Simulation summary

| Compound | Space group | System | Method | Remark | Result | measured |
|---|---|---|---|---|---|---|
| C<sub>3</sub>H<sub>9</sub>ClGe | P2<sub>1</sub>/m | - | HSE06+D3 | - | calculated smallest direct gap 6.817 eV | - |
| Ca<sub>2</sub>ZnNSb | P2<sub>1</sub>/m | +1% equibiaxial strain in (100) | r2SCAN+rVV10 | - | calculated smallest direct gap 1.095 eV | - |
| La<sub>2</sub>PbHfO<sub>6</sub> | R3 | - | TASK | - | calculated smallest direct gap 4.422 eV | - |
| SrSbAsO<sub>6</sub> | P-31m | - | r2SCANh | - | calculated smallest direct gap 4.441 eV | - |
| PbZn<sub>3</sub>SSe<sub>3</sub> | Pmm2 | uniaxial strain ε = +1.5% along [010] | PBEsol+D3(BJ) | - | calculated smallest direct gap 1.404 eV | - |
| Rb<sub>2</sub>KAu<sub>3</sub>Sb<sub>2</sub> | R-3m | - | B1WC | - | calculated smallest direct gap 1.907 eV | - |
| CsAu<sub>2</sub>PO<sub>4</sub> | I-42m | - | HSE06 | - | calculated smallest direct gap 2.011 eV | - |
| Zn<sub>2</sub>Si<sub>2</sub>P<sub>3</sub>As | C2 | - | HSE06 | - | calculated smallest direct gap 1.916 eV; hole mass (harmonic mean over directions) 0.273 m_e | - |
| MgAs<sub>2</sub>O<sub>6</sub> | P-31m | - | HSE12 | - | calculated smallest direct gap 6.063 eV | - |
| LaTaN<sub>2</sub>O | P4mm | - | HSE06 | - | calculated smallest direct gap 1.902 eV | LaTaN2O (alloy, Imma): band gap = 2.0 eV (optical measurement) |
| C<sub>4</sub>H<sub>20</sub>B<sub>4</sub>Cl<sub>2</sub>N<sub>2</sub>O<sub>6</sub> | P-1 | - | evGW0@r2SCAN | - | calculated smallest direct gap 7.523 eV | - |
| chalcopyrite ZnSiP<sub>2</sub> | - | (110) biaxial strain, ε<sub>∥</sub> = -2.4%, ε<sub>⊥</sub> = 0 | GW (G0W0 from r2SCAN) | - | calculated smallest direct gap 1.807 eV | unstrained ZnSiP2 (I-42d): smallest direct gap = 3.03 eV (80 K, thermoreflection) |
| Pb<sub>2</sub>SiS<sub>4</sub> | P2<sub>1</sub>/m | - | GLLB-SC | - | calculated smallest direct gap 3.354 eV | - |
| SiGe<sub>4</sub>C<sub>3</sub> | I-42m | (100) biaxial strain, ε<sub>∥</sub> = +4.5%, ε<sub>⊥</sub> = 0 | HSEsol | - | calculated smallest direct gap 0.807 eV | - |
| Rb<sub>2</sub>CaMgSb<sub>2</sub> | P-4m2 | uniaxial strain ε = +0.5% along [001] | r²SCAN | - | calculated smallest direct gap 1.664 eV | - |
| C4H3P3 | Pc | - | HSE06+D3 | - | calculated smallest direct gap 2.850 eV | - |
| B-Ta<sub>2</sub>O<sub>5</sub> | C2/c | +1% equibiaxial strain in (100) | HSE06 | - | calculated smallest direct gap 4.825 eV; energy relative to the unstrained cell 1.877 meV/atom; mean in-plane stress, positive in tension 2.818 GPa | unstrained Ta2O5 (Amm2): band gap = 4.0 eV (powder, diffuse reflectance) |
| C<sub>2</sub>H<sub>4</sub>N<sub>4</sub> | P2<sub>1</sub>/c | under 0.5 GPa pressure | HSE06+D3(BJ) | - | calculated smallest direct gap 6.248 eV; hole mass (harmonic mean over directions) 5.491 m_e | - |
| MgPbHg<sub>6</sub>Se<sub>8</sub> | Pm | - | HSE06 | - | calculated smallest direct gap 1.201 eV; median energy of the optical transitions 4.233 eV | - |
| SnGeSb<sub>4</sub>Se<sub>8</sub> | - | freestanding sheet | PBEsol | doubtful: the gap is so narrow that the bands may be crossed or inverted | calculated smallest direct gap 0.314 eV | - |
| C<sub>4</sub>H<sub>4</sub>N<sub>8</sub> | P2<sub>1</sub>/c | - | HSE06+D3 | - | calculated smallest direct gap 3.666 eV | - |
| C<sub>4</sub>H<sub>4</sub>TlI<sub>3</sub>N<sub>2</sub> | P-1 | ε = +1.5% along [010], all other strain components zero | r2SCAN+D3(BJ) | - | calculated smallest direct gap 2.215 eV | - |
| KHF<sub>2</sub> | P6<sub>3</sub>/mmc | - | HSE06 | - | calculated smallest direct gap 8.663 eV; shear modulus (Hill average) 5.56 GPa; Young's modulus (Hill average) 15.39 GPa; elastic constant C11 29.39 GPa; elastic constant C12 14.97 GPa; elastic constant C13 17.66 GPa | - |
| Zn2Cd2SSeTe2 | Amm2 | (001)-plane biaxial strain: -2.4% | HSE06@PBE | - | calculated smallest direct gap 1.258 eV | - |